Simulation summary

ReCl₅ (C2/c, #15) was studied in r2SCAN+rVV10, where its formation energy per atom equals -0.8 eV/atom. Experimentally, ReCl5 (P21/c) has a formation enthalpy of -360 kJ/mol (single crystal, 298 K). Within r2SCAN, RbGa₃ (I4̄m2, #119) is found to have a formation energy per atom of -0.2 eV/atom. Within r2SCAN+D4, Al(OH)3 (P1) is found to have a formation energy per atom of -1.9 eV/atom. When Al2O3(H2O)3 (gibbsite, P21/c) is measured, the formation enthalpy is -613.7 kcal/mol (298 K). Within r2SCAN, Mn₂Co₄SnSb (P4/mmm, #123) is found to have a formation energy per atom of -0.2 eV/atom. Rb₂Nb₂F₁₁ (I4/mmm, #139) was studied in r2SCAN, where its formation energy per atom equals -3.3 eV/atom. Sc₆ReO₁₂ (R3̄, #148) was studied in r2SCAN, where its formation energy per atom equals -3.4 eV/atom. RuO₂F₂ (Fdd2, #43) was studied in r2SCAN, where its formation energy per atom equals -1.3 eV/atom. HfPtAl (Pnma) was studied in PBE, where its formation energy per atom equals -1.0 eV/atom. Within r2SCAN, Mn₇Fe₂Sb₈ (Cm, #8) is found to have a formation energy per atom of -0.1 eV/atom. Li₈Co₂O₇ (P3̄1m, #162) (spin-unpolarized) was studied in r2SCAN, where its formation energy per atom equals -1.7 eV/atom. Within PBE, tetragonal CsReO₄ (I4₁/a, #88) is found to have a formation energy per atom of -2.0 eV/atom. Experimentally, CsReO4 (Pnma) has a formation enthalpy of -1076 kJ/mol (298 K). NaYF₄ (P3, #143) was studied in r2SCAN, where its formation energy per atom equals -4.0 eV/atom. In experiments on NaYF4 (alloy, P-6), the formation enthalpy is -2311 kJ/mol (298 K, oxide melt solution calorimetry). Within r2SCANh, Be4In5Ir3S16 (P21/c) is found to have a formation energy per atom of -0.8 eV/atom. Within r2SCANh, SrAlGeH (P3m1, #156) is found to have a formation energy per atom of -0.6 eV/atom. Within r2SCAN, BaZn₂Ge₂ (I4/mmm, #139) is found to have a formation energy per atom of -0.5 eV/atom. Within r2SCAN, SrZnGe (P63/mmc) is found to have a formation energy per atom of -0.6 eV/atom. Li2HfN2 (P42/nnm) was studied in r2SCAN, where its formation energy per atom equals -1.0 eV/atom. Within r2SCAN, ThSiSe (I4/mmm, #139) is found to have a formation energy per atom of -1.3 eV/atom. Within r2SCAN, Tb₂Rh₂CuBe (C2/m, #12) is found to have a formation energy per atom of -0.6 eV/atom. Within r2SCAN, Cs₅Cu₄O₉ (Immm, #71) is found to have a formation energy per atom of -1.1 eV/atom. K₂RuTaO₆ (P4/mmm, #123) was studied in r2SCAN, where its formation energy per atom equals -2.1 eV/atom. Al₂CrS₄ (I4/m, #87) was studied in r2SCAN+rVV10, where its formation energy per atom equals -1.1 eV/atom. Within r2SCAN+D4, Lu₇Te₈I₅ (Cm, #8) is found to have a formation energy per atom of -1.5 eV/atom. Within r2SCAN, Be₂Al₂O₅ (C222₁, #20) is found to have a formation energy per atom of -3.0 eV/atom. Hf₃Ni₄Si₄ (Immm, #71) was studied in PBE, where its formation energy per atom equals -0.8 eV/atom. Within r2SCAN+rVV10, Li2V4O11 (C2/m) is found to have a formation energy per atom of -2.5 eV/atom. Within r2SCAN+rVV10, Rb₂La(N₃)Te₂ (P3̄m1, #164) is found to have a formation energy per atom of -1.0 eV/atom. RbPbLuF₆ (Cmc2₁, #36) was studied in PBE, where its formation energy per atom equals -3.2 eV/atom. Within r2SCAN, MnMoN₂ (R3m, #160) is found to have a formation energy per atom of -0.6 eV/atom. Sc₃Tl₂ (Immm, #71) was studied in r2SCAN, where its formation energy per atom equals -0.3 eV/atom. Within r2SCAN, CsNiCrF₆ (Imma, #74) is found to have a formation energy per atom of -2.9 eV/atom. FeTlAs (Cmme, #67) was studied in r2SCAN+rVV10, where its formation energy per atom equals -0.1 eV/atom.